First-principles data

Task: estimate the PBE result for Ba₂Ta₂O₇ (space group No. 74) ((010) biaxial strain, ε = +2.25%).
Answer: total energy per atom referenced to zero strain 10.32 meV per atom and mean in-plane stress σ_∥ (positive = tensile) 4.941 GPa

Q: What does WC give for La₂FeAlO₆ (space group No. 123)?
A: The average DOS within approximately ±0.2 eV of the Fermi level is 0.272 states/eV per atom and the spin polarization near the Fermi level is -57.26 %.

Task: estimate the r2SCAN result for Na3V6N11 (space group P4bm) (+1.2% biaxial strain in the (100) plane).
Answer: m_h* (harmonic average over directions) 1.702 mₑ, total energy per atom referenced to zero strain 1.246 meV per atom and mean in-plane stress σ_∥ (positive = tensile) 1.201 GPa

Task: estimate the PET-OMAD-S+D3(BJ) (machine-learned potential) result for ideal β-cristobalite germanium dioxide.
Answer: V/N 20.8 Å³ per atom
Experimentally, GeO2 (P42/mnm) has a volume of 9.26 Å³/atom (diffraction).